Measurements on unstrained Ge (Fd-3m) find a volume of 22.64 Å³/atom (298 K, diffraction).
Task: estimate the GGA-PBEsol result for 4H-Ge [P6$_{3}$/mmc] (under biaxial strain of +0.75% in the (10$\bar{1}$0) plane).
Answer: volume per atom 23.2 A^3/atom

Task: estimate the PET-OMat-S (machine-learned potential) result for HfTa$_{3}$NbC$_{5}$ [Imm2] (under biaxial strain of +0.75% in the (001) plane).
Answer: volume per atom 11.6 A^3/atom